ZrPd₅As (space group No. 123) by DFT-r2SCAN -> phonon-limited basal-plane resistivity at 300 K 32.03 μΩ cm, ρ_c (phonon-limited, 300 K) 28.63 μΩ cm, electron-phonon coupling constant λ 0.224, 300 K electron mean free path 10.04 nm
MgIn₂HfO₆ (space group No. 146), uniaxial [11-20] strain of -4.5% by DFT-PBEsol -> strain energy per atom 14.37 meV per atom, longitudinal stress in uniaxial tension (+) or compression (−) -8.013 GPa
Ta3Pt4Cu (space group Pmmm) by SG4 -> formation energy -0.50 eV atom⁻¹
Ga₅PAsSb₃ (space group No. 160) by SevenNet-0 (machine-learned potential) -> Voigt–Reuss–Hill shear modulus 16.74 GPa, VRH-averaged elastic modulus E 44.43 GPa, stiffness matrix element C11 64.84 GPa, stiffness matrix element C12 31.71 GPa, stiffness matrix element C13 28.91 GPa, stiffness matrix element C33 77.10 GPa
ZrV₂N (space group No. 129) by DFT-HSE06 -> formation energy -0.96 eV atom⁻¹
Rb₂Ga₂SiGe (space group No. 187), +1% isotropic strain within the (0001) plane by DFT (LDA) -> lowest zone-centre optic mode frequency (negative when imaginary) 44.23 cm-1
LaTlSTe (space group No. 160) by PET-OMat-S (machine-learned potential) -> ω_max(Γ) of the simulation cell 210.1 cm-1
CrRh₂Sn (space group No. 139), uniaxial [110] strain of +2% by DFT-r2SCAN -> average strain perpendicular to the loading direction -0.551 %
HfNbCAl (space group No. 186) by DFT-PBEsol -> stiffness matrix element C33 274.4 GPa, stiffness matrix element C44 129.2 GPa, Poisson's ratio (Voigt–Reuss–Hill average) 0.217, polycrystalline longitudinal sound velocity 6.151 km/s, transverse acoustic velocity v_T in polycrystalline form 3.699 km/s, elastic Debye temperature θ_D 491.9 K
Sr₂ZnO₃ (space group No. 71) by DFT (LDA) -> lowest zone-centre optic mode frequency (negative when imaginary) -50.30 cm-1
Ag2ZnSiTe4 (space group I-4), on the lattice of Ag2ZnTiTe4 by PET-OMat-S (machine-learned potential) (remark: without LO-TO splitting) -> highest optical phonon frequency at Γ 313 cm-1
Ta2CoAl3 (space group R-3m), +1% uniaxial strain along [11-20] by DFT-PBEsol -> cell volume per atom 14.5 Å³/atom
LaCl2I (space group R-3m) by HSE06+D3(BJ) -> theoretical bandgap 3.76 eV
Rb₂LaBiTe₄ (space group No. 10) by DFT-PBEsol -> transverse acoustic velocity v_T in polycrystalline form 1.618 km/s, elastic Debye temperature θ_D 158.5 K
Mg2Co3Ga (space group R-3m), -2% biaxial strain in the (0001) plane by r2SCAN+rVV10 -> cell volume per atom 13.4 Å³/atom
In₅N₂PSb₂ (space group No. 8) by DFT-r2SCAN -> average DOS within approximately ±0.4 eV of the Fermi level 0.106 states/eV per atom
Ba₃SrSi₂S₈ (space group No. 5) by PET-OMat-S (machine-learned potential) -> Voigt–Reuss–Hill shear modulus 14.26 GPa, VRH-averaged elastic modulus E 36.94 GPa, Poisson's ratio (Voigt–Reuss–Hill average) 0.295, polycrystalline longitudinal sound velocity 3.805 km/s, transverse acoustic velocity v_T in polycrystalline form 2.050 km/s, elastic Debye temperature θ_D 223.3 K
Cd₂Mg₃STe₄ (space group No. 160) by AM05 -> cell volume per atom 32.4 Å³/atom
chalcopyrite CdSnAs2 (space group I-42d), +3% uniaxial strain along [110] by SG4 -> lowest zone-centre optic mode frequency (negative when imaginary) 35.92 cm-1
Sc₃SnO (space group No. 221) by HSE12s -> theoretical bandgap 0.00 eV
Mg₃ZnSeTe₃ (space group No. 8), -1.5% isotropic strain within the (100) plane by DFT-PBEsol (remark: without LO-TO splitting) -> highest optical phonon frequency at Γ 294 cm-1
Mg₃ZrTi₂Pd₆ (space group No. 71) by PET-MAD-S 1.6 (machine-learned potential) -> Voigt–Reuss–Hill shear modulus 29.94 GPa, VRH-averaged elastic modulus E 82.58 GPa, ω_max(Γ) of the simulation cell 290.9 cm-1, energy of mixing ΔE_mix (reference states: MgZrPd₂ and MgTiPd₂, both in space group Fm-3m) 2.867 meV per atom, Poisson's ratio (Voigt–Reuss–Hill average) 0.379, polycrystalline longitudinal sound velocity 4.481 km/s
Y2Se2Te (space group Immm) by DFT-PBEsol -> bulk modulus 41 GPa
Al4SbBi3 (space group P-43m) by HSE12s -> electron effective mass m* 0.04 m0
2H-GaCuO₂ (space group No. 194) by DFT-PBEsol -> cell volume per atom 10.9 Å³/atom [measured: GaCuO2 (R-3m): volume 11.32 Å³/atom (diffraction)]
TiMo₂V (space group No. 216) by AM05 -> formation energy -0.07 eV atom⁻¹
TiNbCAs (space group No. 186) by DFT-PBEsol -> bulk modulus 205 GPa
Ca₄Pd₄ZnAg (space group No. 12) by PET-OMat-S (machine-learned potential) -> cell volume per atom 22.2 Å³/atom
B4N2AsP (space group Pm), at 1.5 GPa by SevenNet-0 (machine-learned potential) (remark: doubtful: it relaxed to a cell whose proportions differ from the given one's by over 8%; without LO-TO splitting) -> highest optical phonon frequency at Γ 1077 cm-1
MnCoPtNi (space group Pmmm) by DFT-PBEsol -> formation energy -0.13 eV atom⁻¹
NaCl-type strontium selenide, -2.4% isotropic strain within the (001) plane by r2SCAN+D3(BJ) -> cell volume per atom 29.1 Å³/atom [measured: unstrained SrSe (Fm-3m): volume 30.23 Å³/atom (diffraction)]
MgZnO₂ (space group No. 115) by mBJ -> theoretical min. direct gap 3.818 eV [measured: MgZnO2 (alloy, P63mc): band gap 4.5 eV (film)]